Compound, Symmetry, Case, Theory, Remark, Result, experiment
MoWRhCo, Pmmm, 2 + 2 superlattice, r2SCAN+rVV10, -, volume 13.6 Å³ per atom, -
rock-salt PbSe, Fm-3m, -, r2SCAN+rVV10, -, longitudinal speed of sound in a polycrystal 3.403 km/s; transverse speed of sound in a polycrystal 1.929 km/s; elastic Debye temperature 208.0 K, "longitudinal speed of sound = 3200 m/s (300 K, ultrasonic pulse-echo), transverse speed of sound = 1750 m/s (300 K, ultrasonic pulse-echo), Debye temperature = 153 K (rock salt, ceramic, calorimetric, low-temperature heat capacity)"
Ag2Sb2TeSe, Pmc21, 1 + 1 superlattice, PET-OMat-S (machine-learned potential), -, elastic Debye temperature 136.0 K, -
HgAsP, Pbcm, 2 + 2 superlattice, PET-MAD-S 1.6 (machine-learned potential), doubtful: it relaxed to a cell whose proportions differ from the given one's by over 8%, bulk modulus 23 GPa, -